Experiment gives CdO (Fm-3m) at ambient pressure a volume of 12.94 Å³/atom (diffraction). According to SCAN, zinc-blende CdO (under 6 GPa) has a volume per atom of 15.4 Å³/atom.
Measurements on unstrained O7V2Zn2 (C2/c) find a static permittivity of 9.67 (polycrystal, microwave dielectric measurement). At the r²SCAN level, α-O7V2Zn2 (C2/c, #15) ((001) biaxial strain, ε_∥ = +3%, ε_⊥ = 0) shows a total (electronic + ionic) dielectric constant of 10.4.
At the PET-OMAD-S (machine-learned potential) level, MoV4 (R-3m, #166) (under 16 GPa) shows a frequency of the lowest Γ-point optical mode (negative values denote imaginary frequencies) of 189.8 cm^-1.
According to rVV10, As2In2STe5 (R3m, #160) (with the lattice vectors of Bi2As2STe5) (remark: without LO-TO splitting) has a highest optical phonon frequency at Γ of 202 cm^-1.
At the HSE06 level, B2AsSb (R3m) shows a calculated minimum vertical band gap of 2.140 eV.
According to PBEsol, O9SnSr3Ti2 (P-3m1, #164) has a frequency of the lowest Γ-point optical mode (negative values denote imaginary frequencies) of -27.35 cm^-1, a direction-averaged optical dielectric constant of 5.342, a directionally averaged long-wavelength refractive index of 2.311 and a refractive index difference n_e − n_o of -0.026.
At the HSE06 level, Ba2CoCu2O2Se2 (I4/mmm, #139) shows a maximum local spin moment of 2.685 Bohr magnetons.
According to PET-OMAD-S (machine-learned potential), B1 HfN (shear strain of +5.4% between the [001] and [110] directions) (remark: without LO-TO splitting) has a highest optical phonon frequency at Γ of 514 cm^-1.